Calculated properties

| Compound | Symmetry | System | Theory | Remark | Result | measured |
|---|---|---|---|---|---|---|
| TaNb4P5 | C2/m | - | PET-OMat-S (machine-learned potential) | without LO-TO splitting | maximum zone-center phonon frequency (no LO-TO splitting) 403 1/cm | - |
| Ni₃RuSi₄ | #6 | - | SevenNet-l3i5 (machine-learned potential) | without LO-TO splitting | maximum zone-center phonon frequency (no LO-TO splitting) 403 1/cm | - |
| Al₂GaScSb₄ | #8 | - | PET-MAD-S 1.6 (machine-learned potential) | - | ΔE_f -0.29 eV per atom | - |
| ordered Ti₀.₅Hf₀.₅O₂ | #65 | - | SevenNet-0 (machine-learned potential) | - | ΔE_f -3.29 eV per atom | HfTiO4 (orthorhombic alpha-PbO2 type, disordered, Pbcn): formation enthalpy = -2034 kJ/mol (powder, 298 K, oxide-melt solution calorimetry with tabulated oxide enthalpies) |
| Ni₃PdCo₂Fe₂ | #25 | (001) plane strained biaxially by +1% | DFT (PBEsol) | - | lattice parameter a 3.595 Å; lattice constant b 3.604 Å; cell length c 6.962 Å; theoretical density 9.426 g/cm3; mean nearest-neighbor separation 2.468 Å; shortest Pd–X distance (X in the first shell) 2.540 Å | - |
| Al₃P₂N | #36 | - | PET-OMAD-S (machine-learned potential) | without LO-TO splitting | maximum zone-center phonon frequency (no LO-TO splitting) 625 1/cm | - |
| Hf₃N₄ | #227 | - | DFT-LDA | - | electron effective mass m* 0.25 m_0 | - |
| Ni₆FeV | #225 | - | PET-OMat-S (machine-learned potential) | - | volume 11.1 A^3/atom | - |
| Ga2Al3P3As2 | Cm | -3% biaxial strain in the (100) plane | PBE0@PBE | - | computed bandgap 2.40 eV | - |
| Ti₂LaKO₆ | #38 | - | SevenNet-0 (machine-learned potential) | - | volume 12.3 A^3/atom | - |
| SnGe | P63mc | - | DFT (PBEsol) | - | energy relative to the R-3m phase -46.59 meV per atom | - |
| HfS₂ | #136 | - | WC | - | computed bandgap 0.27 eV | HfS2 (P-3m1): band gap = 1.96 eV (n-type) |
| ZrV2 | I4/mmm | - | PET-OMat-S (machine-learned potential) | - | volume 16.7 A^3/atom | ZrV2 (Fd-3m): volume = 17.09 Å³/atom (diffraction) |
| ordered W₀.₅Mo₀.₅N | #44 | (001) plane strained biaxially by +1.2% | DFT (PBE) | - | lattice parameter a 2.905 Å; lattice constant b 5.819 Å; cell length c 4.934 Å; theoretical density 12.26 g/cm3; mean nearest-neighbor separation 2.178 Å; shortest W–X distance (X in the first shell) 2.190 Å | - |
| AuS | P63mc | - | DFT (PBEsol) | - | incompressibility 85 GPa | - |
| SnTi₂MnO₆ | #146 | (0001) plane strained biaxially by +0.5% | DFT (PBEsol) | - | volume 11.6 A^3/atom | - |
| HfNiSi | F-43m | - | DFT-LDA | - | lowest zone-centre optic mode frequency (negative when imaginary) 254.1 1/cm | - |
| cubic AlSb | - | (110) plane strained biaxially by +1.5% | DFT (PBE) | doubtful | electron effective mass m* 0.16 m_0 | unstrained AlSb (zincblende, F-43m): electron mass = 0.39 m_e (X minimum) |
| YSc2Al2N5 | Immm | - | r2SCAN+rVV10 | - | computed bandgap 0.96 eV | - |
| MoTi₃CrN₅ | #107 | - | PET-OMat-S (machine-learned potential) | not the ground state | incompressibility 267 GPa | - |
| Ru₄Ge₃C | #146 | - | GW (G0W0@PBE) | doubtful: the step to a band edge, which was taken from another method's bands, may not hold here | computed bandgap 0.18 eV | - |
| HfSi₂O₆ | #21 | - | r2SCAN meta-GGA | - | computed bandgap 5.52 eV | - |
| ordered Sn₀.₂Ge₀.₈S₀.₂Te₀.₈ | #160 | - | rVV10 | - | volume 28.8 A^3/atom | - |
| Al₃Pt₂ | #164 | P = 16 GPa | SCAN | - | mean density of states in a window of roughly ±0.2 eV centred on E_F 0.157 states/eV per atom | - |